First-principles data

With DFT (r2SCAN), we obtain for rhombohedral lanthanum oxyfluoride a formation energy of -4.16 eV/atom. Measurements on it find a formation enthalpy of -1211 kJ/mol (powder, 298 K, oxide melt drop solution calorimetry).
Calculations on Ga₄Al₂N₅P (space group P3m1) with DFT (PBE) yield a density of states within about 0.4 eV of the Fermi level of 0.053 states/eV per atom.
With DFT (r2SCAN), we obtain for a (001)-oriented CoPt surface (space group P2/m) (12.9 Å thin film) a density of states within about 0.2 eV of the Fermi level of 0.876 states/eV per atom, a spin polarisation near the Fermi level of -64.33 % and a largest spin moment on one atom of 2.095 μB.
Calculations on a neutral Te vacancy (site 4 of 6) in Be2ZnCd3Te6 (space group P1) (36-atom cell, from the pure elements) with PBEsol+D3(BJ) (remark: doubtful: it includes the strain energy of another functional's geometry) yield a formation energy of 3.33 eV.
Calculations on a (11-20)-oriented GeSi₂C₂Sn surface (space group P3m1) (7.0 Å thin film) with PBE+D3(BJ) (remark: doubtful: it includes the strain energy of another functional's geometry) yield a surface energy of 1.16 J/m2.
Calculations on rutile stannic oxide with vdW-DF-cx (remark: doubtful: it includes the strain energy of another functional's geometry) yield a formation energy of -1.64 eV/atom. In experiments on SnO2 (P42/mnm), the formation enthalpy is -138.8 kcal/mol (rutile).
Calculations on a (100)-oriented Ruddlesden–Popper KLaTiO₄ surface (5.7 Å thin film) with r²SCAN+rVV10 yield an electron affinity of 1.68 eV.
Calculations on Mg₂Ir₅NiB₂ (space group P4/mbm) with DFT (PBEsol) yield a density of states within about 0.4 eV of the Fermi level of 0.617 states/eV per atom.